Computed values

* TiW2MoS8 (P3m1), +3% uniaxial deformation along [11-20], cell otherwise fixed: optB88-vdW (remark: doubtful) density of states within about 0.4 eV of the Fermi energy 0.142 states/eV per atom
* ordered Sn0.5Si0.5O2 (C2): PBE0 calculated VBM–CBM gap 5.4 eV
* SnNb2Te6, sheet: SCAN work function 4.8 eV
* In2CuO4 (I4/mmm): PW91 density of states within about 0.2 eV of the Fermi energy 0.105 states/eV per atom
* InAl2GaPAs3 (Pm), +1% (001) biaxial strain: PET-OMAD-S+D3(BJ) (machine-learned potential) atomic volume 23 Å3/atom
* AgIn (P3m1): revPBE (remark: doubtful) density of states within about 0.2 eV of the Fermi energy 0.321 states/eV per atom
* Al6PAs5 (Pm): r²SCAN E_f -0.6 eV/atom
* Mg2CdZn2O5 (R3m), R3m ordering, 10% unlike pairs: SevenNet-l3i5 (machine-learned potential) atomic volume 13 Å3/atom
* Na6Se2O8FCl (Fm-3m): GGA-PBEsol isotropic shear modulus μ (Hill approximation) 23.42 GPa, VRH Young's modulus 58.77 GPa, single-crystal elastic constant C11 67.08 GPa, single-crystal elastic constant C12 26.28 GPa, single-crystal elastic constant C44 25.69 GPa
* Zr2GeSiO8 (C2/m): vdW-DF-C09 calculated VBM–CBM gap 1.1 eV
* Mo12Pt2AgAl (P2/m), -3% (010) biaxial strain, out-of-plane dimension fixed: SCAN density of states within about 0.4 eV of the Fermi energy 0.699 states/eV per atom, strain energy per atom 57.71 meV atom⁻¹, mean in-plane stress (negative in compression) -22.73 GPa
* ZrRuN2 (R-3m), -1.5% [11-20] uniaxial strain: GGA-PBEsol (remark: without LO-TO splitting) highest phonon wavenumber at q = 0 (without LO–TO splitting) 617 cm⁻¹
* Al2S3 (Cc), -4.5% biaxial strain in the (001) plane: GW (G0W0 from PBE) calculated VBM–CBM gap 4.0 eV; vs experiment: unstrained Al2S3 (wurtzite): band gap = 4.1 eV (298 K)
* LiPt (Pm-3m): AM05 density of states within about 0.2 eV of the Fermi energy 0.335 states/eV per atom, avg. Fermi velocity vF 10.56 10⁵ m/s, isotropic shear modulus μ (Hill approximation) 55.83 GPa, VRH Young's modulus 145.5 GPa, single-crystal elastic constant C11 169.7 GPa, single-crystal elastic constant C12 100.1 GPa
* MgCd2ZnTe4 (Pm), at 6 gigapascals: GLLB-SC calculated minimum direct energy gap 2.183 eV
* CoTiF6 (Fm-3m), -3% (001) biaxial strain: GGA-PBEsol (remark: not the ground state) magnetic moment 0.4 Bohr magnetons per atom
* Cu2ScAlO4 (P-3m1): GGA-PBE (remark: without LO-TO splitting) highest phonon wavenumber at q = 0 (without LO–TO splitting) 732 cm⁻¹
* tetragonal PbTiO3 (P4mm), +1.2% (100) biaxial strain: GGA-PBEsol atomic volume 13 Å3/atom; vs experiment: unstrained PbTiO3 (P4mm): volume = 12.67 Å³/atom (158 K, diffraction)
* NaSbBr4, two-dimensional (2D) nanosheet, lattice parameters set to AgSbBr4 values: GGA-PBEsol electron effective mass 0.43 m₀
* AgCuCoSn (F-43m): GGA-PBE magnetic moment 0.2 Bohr magnetons per atom
* ScGaGeSiO7 (P1): GGA-PBEsol atomic volume 11 Å3/atom
* PbCdSe2 (R-3m): r²SCAN electron effective mass 0.19 m₀
* Na3SbSeS3 (R3m), -1.5% (0001) biaxial strain: r²SCAN calculated minimum direct energy gap 2.139 eV
* Cs6OBr4 (R-3c): WC calculated VBM–CBM gap 2.1 eV
* AlB5N6 (Cm), at 16 gigapascals: LDA calculated VBM–CBM gap 4.3 eV
* MgZn4O5 (P63mc): r²SCAN volumetric mass density 5.122 g cm⁻³, mean nearest-neighbor separation 1.972 angstrom, lattice constant a 3.250 angstrom, c 25.94 angstrom
* WTe2, two-dimensional (2D) nanosheet: PBEsol+SOC VBM depth below vacuum 4.5 eV
* Mg2HfZrO6 (I4/m): revTPSS calculated minimum direct energy gap 2.081 eV
* InGa3SeS3 (P3m1), +1.6% (0001) biaxial strain: PBE+D3(BJ) atomic volume 24 Å3/atom
* MoTeO6 (Pmn21), +1% biaxial strain in the (010) plane: rev-vdW-DF2 strain energy per atom 1.723 meV atom⁻¹, mean in-plane stress (negative in compression) 2.385 GPa
* ScNbO4 (P-4m2): GGA-PBEsol atomic volume 10 Å3/atom
* Pb2TiSnO6 (P4/mmm): GGA-PBEsol calculated minimum direct energy gap 1.675 eV